First-principles data

formula & symmetry & lab value & method & remark & formation enthalpy [eV atom⁻¹] \\
\hline
HfTiCSb & P-6m2 & - & r²SCAN+D3(BJ)-ATM+SOC & - & -0.84 \\
orthorhombic CaCdZn$_2$S$_4$ (calcium cadmium zinc sulfide) & Amm2 & - & r²SCAN+D3(BJ)-ATM & - & -1.22 \\
cubic K$_2$PtF$_6$ (potassium hexafluoroplatinate) & Fm-3m & K2PtF6 (P-3m1): formation enthalpy -2055 kJ/mol (at 298 K, by solution calorimetry) & PET-MAD-S 1.6 (machine-learned potential) & - & -2.40 \\
PbSnS2 & C2/m & - & DFT-r2SCAN & - & -0.55 \\
orthorhombic intermetallic HfZrAu$_2$ & Pmmm & - & DFT-HSE06 & - & -0.42 \\
cubic BNbO$_4$ & F-43m & - & DFT-r2SCAN & - & -2.64 \\
tetragonal Al$_3$P$_2$Sb & P-4m2 & - & DFT-HSE06 & - & -0.53 \\
Ga3P2As & C222 & - & PET-OMAD-S+D3(BJ) (machine-learned potential) & - & -0.34 \\
monoclinic PbNb$_2$O$_6$ (lead niobate) & C2/m & - & SCAN & doubtful: it includes the strain energy of another functional's geometry & -2.50 \\
trigonal Al$_2$MoVN$_4$ (aluminum molybdenum vanadium nitride) & P3m1 & - & DFT-HSE06 & - & -0.80 \\
trigonal Pb$_4$S$_3$SeTe$_4$ & P3m1 & - & r²SCAN+rVV10 & - & -0.09 \\
triclinic CaAg$_2$SiSeS$_3$ & P1 & - & MACE-MPA-0 (machine-learned potential) & doubtful: it relaxed to a cell whose proportions differ from the given one's by over 8% & -0.78 \\
CdZn3S4 & Amm2 & - & r²SCAN+D3(BJ) & - & -0.96 \\
trigonal CrTi$_2$SiC$_4$ & P3m1 & - & PET-OMat-S (machine-learned potential) & - & 0.00 \\
orthorhombic intermetallic BaSrAl$_4$ & Imm2 & - & rev-vdW-DF2 & doubtful: it includes the strain energy of another functional's geometry & -0.32 \\
L12 Ni$_3$Sn & Pm-3m & Ni3Sn (LT, P63/mmc): formation enthalpy -93.8 kJ/mol (298 K) & DFT (LDA) & - & -0.13 \\